Crystal  Space group  System  experiment  Theory  Remark  Result
hexagonal SnGe₃  P6₃mc  -  -  rSCAN  -  DOS within ~0.4 eV of EF 0.061 states/eV per atom
Fe₄Se₃S  -  freestanding sheet  -  DFT-LDA  doubtful: the cell and its end members may not have kept one structure  mixing enthalpy ΔH_mix with respect to FeS and FeSe in the same 2D structure -4.941 meV per atom
trigonal Al₂NP (112̄0) surface  P3m1  film 6.9 angstroms in thickness  -  GGA-PBE  -  ionisation energy 5.5 eV
3R-molybdenum disulphide  R3m  freestanding sheet, 3-layer-thick film  MoS2 (2H monolayer, P63/mmc): ionisation energy 6.02 eV (monolayer, UPS)  HSE06@PBE  doubtful  ionisation energy 5.4 eV
monoclinic Hf₃ZrS₈  P2/m  freestanding sheet, number of layers: 1  -  rev-vdW-DF2  -  E_vac − E_CBM 5.4 eV
6H-cadmium iodide  P3̄m1  -  CdI2 (phase not stated): formation enthalpy -48.6 kcal/mol, or -0.703 eV/atom (298 K)  GGA-PBEsol  doubtful: it includes the strain energy of another functional's geometry  formation enthalpy -0.8 eV/atom
rhombohedral ZrHfCN  R3m  neutral vacant carbon site (Va_C), 28-atom host supercell  -  GGA-PBE  -  average displacement of first-nearest-neighbor atoms away from the defect site 0.093 Å; largest displacement of a host atom 0.101 Å
alpha-silver gallium oxide  R3̄m  neutral vacant gallium site (Va_Ga), 28-atom host supercell  -  vdW-DF2  doubtful  net magnetic moment of the simulation cell (spin only) 0.349 Bohr magnetons; maximum local spin moment 0.047 Bohr magnetons
hexagonal zirconium nitride  P6₃/mmc  -  ZrN (Fm-3m): bulk modulus 216 GPa (single crystal, from measured single-crystal elastic constants)  MACE-MPA-0 (machine-learned potential)  -  bulk elastic modulus 226 GPa
triclinic InGa₂Al₃N₆  P1  -  -  DFT-LDA  -  computed largest Eg near the Fermi energy 2.054 eV; computed energy separation between the highest filled and lowest empty states 2.054 eV
WN  P63mc  -  WN (δ, WC-type, P-6m2): formation enthalpy -24.5 kJ/mol (298 K)  GGA-PBE  -  formation enthalpy -0.1 eV/atom
cubic MnFe  Pm3̄m  neutral iron-on-manganese antisite (Fe_Mn), 32-atom host supercell  -  DFT-LDA  -  DOS within ~0.4 eV of EF 1.404 states/eV per atom; spin polarization near the Fermi level 43.93 %; net magnetic moment of the simulation cell (spin only) 46.99 Bohr magnetons; maximum local spin moment 1.988 Bohr magnetons
orthorhombic YbSi (001) surface  Cmcm  film 5.8 angstroms in thickness  -  r2SCAN meta-GGA  -  ⟨dNN⟩ 2.712 Å; distance between the top and bottom atomic planes of the slab 4.094 Å; shortest interatomic distance d_min 2.355 Å
trigonal MgCd₂PAs  P3m1  neutral vacant magnesium site (Va_Mg), 30-atom host supercell  -  WC  -  net magnetic moment of the simulation cell (spin only) 0.008 Bohr magnetons; maximum local spin moment 0.001 Bohr magnetons
orthorhombic titanium orthosilicate (100) surface  Cmmm  film 12.6 angstroms in thickness  -  r2SCAN meta-GGA  -  surface energy σ 0.8 J m-2
B19 MoPt (001) surface  -  film 4.9 angstroms in thickness  -  DFT-LDA  -  surface energy σ 2.5 J m-2
Ru2Ni3PtAl6  Cm  -  -  SCAN  -  computed band gap 0.0 eV
tetragonal Ba₂CaPbNb₄O₁₂  I4/mmm  -  -  SevenNet-0 (machine-learned potential)  -  V/N 14 A^3/atom
rhombohedral Cd₄HgS₅ (112̄0) surface  R3m  film 6.3 angstroms in thickness  -  PET-OMat-S+D3(BJ) (machine-learned potential)  -  surface energy σ 0.5 J m-2
InGa4N5  I-4  neutral N vacancy (next to 3 Ga and 1 In), 30-atom cell, from the pure elements  -  WC  doubtful: it includes the strain energy of another functional's geometry  energy of formation 2.9 eV
ThCr2Si2-type BaNi₂As₂  -  -  -  GGA-PBE  -  DOS within ~0.4 eV of EF 0.752 states/eV per atom
TiVCo6N2  Fm-3m  -  -  GGA-PBE  -  magnetization M 0.7 Bohr magnetons per atom
rhombohedral Bi  R-3m  (0001) surface, 15.5 Å film  Bi (phase not stated): mean surface energy 0.501 J/m² (509 to 518 K)  WC  doubtful: it includes the strain energy of another functional's geometry  surface energy σ 0.3 J m-2
monoclinic YAlScGaN₄  Cm  -  -  GGA-PBEsol  -  formation enthalpy -1.2 eV/atom